Simulation summary

Crystal; Space group; Case; Theory; Calculated band gap [eV]; experimental value
monoclinic ordered Ga0.25Al0.75N; C2/m, No. 12; -; HSE06@PBE; 4.01; Ga0.25Al0.75N (alloy, wurtzite, P63mc): band gap 5.25 eV (film, 300 K, deep-UV photoluminescence)
rhombohedral AgBiSe2; R-3m; -; HSE06@PBE; 0.75; AgBiSe2 (P-3m1): band gap 0.6 eV (at an unstated temperature)
Ge2N2O; Imm2; -3% uniaxial strain along [010]; HSE06@PBE; 3.99; -
Ta3NbCo8; R3m; -; DFT-PBE; 0.00; -
tetragonal LiBiGe2O6; P4/mmm, No. 123; under 9 GPa pressure; HSE06+D3(BJ); 2.84; -
rhombohedral LiBiO3; R-3c, No. 167; -; PBE0@PBE; 2.38; LiBiO3 (Pccn): optical gap 1.8 eV (diffuse reflectance)
hexagonal IrAgGa6; P-6m2, No. 187; under 6 GPa pressure; SCAN; 0.00; -
cubic perovskite BaZrO3; -; -; HSE06@PBE; 5.01; band gap 5.0 eV (perovskite, powder, optical spectroscopy)
Pb3Zr2SnO9; P4/mmm; at 4 GPa; DFT-r2SCAN; 2.95; -
cubic CuBr; Fm-3m, No. 225; -; DFT-HSE06; 1.96; CuBr (zinc blende, F-43m): band gap 3.05 eV (298 K)
GeSi2N4; P21/m; -; HSE06@PBE; 5.22; -
Bi2S3; -; ultrathin sheet, at the lattice parameters of Bi2Se3; HSE06@PBE; 1.83; -